First-principles data

- MoS3TeW (No. 11): rVV10 shear modulus (Hill average) 31.18 GPa, Young's modulus (Hill average) 77.68 GPa, Poisson's ratio (Hill average) 0.246, hole mass (harmonic mean over directions) 0.972 m_e
- CoGaMgO4 (No. 74): PBE+U formation energy -2.19 eV per atom
- Hf5Li (No. 189): r2SCAN density 11.64 g/cm³, mean distance to the nearest neighbour 3.067 Å, lattice constant a 5.467 Å, lattice constant c 4.954 Å, mean distance from the Li site to its 12 nearest neighbours 3.108 Å
- Cd3Pd (No. 221), +3% strain applied along the [001] axis: PET-OMAD-S (machine-learned potential) volume 18.1 Å³ per atom
- InMn2O6Sc (No. 164), ferromagnetic configuration: optB88-vdW magnetic moment 0.74 μB per atom
- InN (No. 225), same cell size and shape as YN: r2SCAN theoretical band gap 0.00 eV; vs lab value: unstrained InN (wurtzite, P63mc): band gap = 0.7 eV (298 K, approximate)
- GeSeSnTe, freestanding sheet, uniaxially strained in-plane by +1.6%, normal to a shortest lattice vector, remaining dimensions unchanged: PBE (remark: doubtful) electron affinity 3.25 eV
- Na3YCl6 (Fm-3m): SCAN (remark: doubtful: it includes the strain energy of another functional's geometry) energy relative to the P21/c structure 158.3 meV/atom
- BaCaO6Sn2 (No. 123): r2SCAN (remark: doubtful: the result may owe much to the strain of another method's geometry) theoretical smallest direct gap 3.387 eV
- SeV (No. 63): PBEsol largest spin moment on one atom 2.081 μB
- BiSbSe3 (No. 160): PBE+D3(BJ) (remark: without LO-TO splitting) highest zone-center phonon 194 cm⁻¹
- Mg3O5Sn2 (No. 71): MACE-MPA-0 (machine-learned potential) volume 13.7 Å³ per atom
- Al3CoNi2 (No. 10): PBE density of states within about 0.4 eV of the Fermi level 0.585 states/eV per atom, energy relative to the P21/m order 2.229 meV/atom
- ReTe4W (No. 187): rev-vdW-DF2 volume 25.6 Å³ per atom
- HfSSe (No. 160): HSE06@PBE theoretical smallest direct gap 1.154 eV
- wurtzite InP (P63mc): PBE shear modulus (Hill average) 31.33 GPa, Young's modulus (Hill average) 80.09 GPa, elastic constant C11 105.5 GPa, elastic constant C12 42.68 GPa, elastic constant C13 30.98 GPa; vs lab value: InP (F-43m): Young's modulus = 86 GPa; InP (zincblende, F-43m): shear modulus = 36.5 GPa (isotropic polycrystal average)
- Mg10TlGa (C2), -1.5% biaxial strain in the (001) plane: LAK density of states within about 0.4 eV of the Fermi level 0.340 states/eV per atom, mean in-plane stress, positive in tension -1.111 GPa
- CaHf2O6Sr (No. 123), at 6 GPa: HSE06@PBE theoretical smallest direct gap 5.654 eV
- rock-salt PbTe (Fm-3m), +1.6% biaxial strain in the (111) plane: PBE theoretical band gap 0.46 eV; vs lab value: unstrained PbTe (Fm-3m): band gap = 0.29 eV (powder, diffuse reflectance)
- CrHf2N4Ti (No. 10): PBEsol density of states within about 0.4 eV of the Fermi level 0.426 states/eV per atom, largest spin moment on one atom 1.852 μB
- Mg5Se2Te3 (No. 119): PBE0 theoretical band gap 3.57 eV
- SSe7SnW3 (No. 156), -1.6% (0001) biaxial strain: PBE density of states within about 0.4 eV of the Fermi level 0.169 states/eV per atom
- LaYO3 (P3m1): HSE06 theoretical band gap 5.54 eV
- C2Pd3Ru3Sc2 (No. 115): PET-OMat-S (machine-learned potential) lowest optical phonon at the zone centre (negative if imaginary) 64.01 cm⁻¹
- INSb4 (No. 156): rev-vdW-DF2 formation energy 0.23 eV per atom
- AgCu2Ni (No. 119), -1.2% strain applied along the [110] axis: r2SCAN lattice constant a 3.685 Å, lattice constant c 7.414 Å, density 9.685 g/cm³, mean distance to the nearest neighbour 2.591 Å, shortest distance from Cu to its first shell of neighbours 2.591 Å, longest distance from Cu to its first shell of neighbours 2.621 Å
- PtSiV (No. 216): WC theoretical band gap 0.00 eV
- H3HfV (No. 63): optB88-vdW (remark: doubtful: it includes the strain energy of another functional's geometry) formation energy -0.24 eV per atom
- Li8CoO6 (P63cm), -1% uniaxial strain along [0001]: PBE volume 9.4 Å³ per atom
- AgHf2O6Sb (No. 146): TPSS theoretical smallest direct gap 3.039 eV
- Ba3Co2O6Sr (No. 9): PBE+U volume 17.2 Å³ per atom
- AgAuTe (No. 63), -3% strain applied along the [001] axis: PET-OMat-S+D3(BJ) (machine-learned potential) (remark: doubtful: it relaxed to a cell whose proportions differ from the given one's by over 8%) volume 23.5 Å³ per atom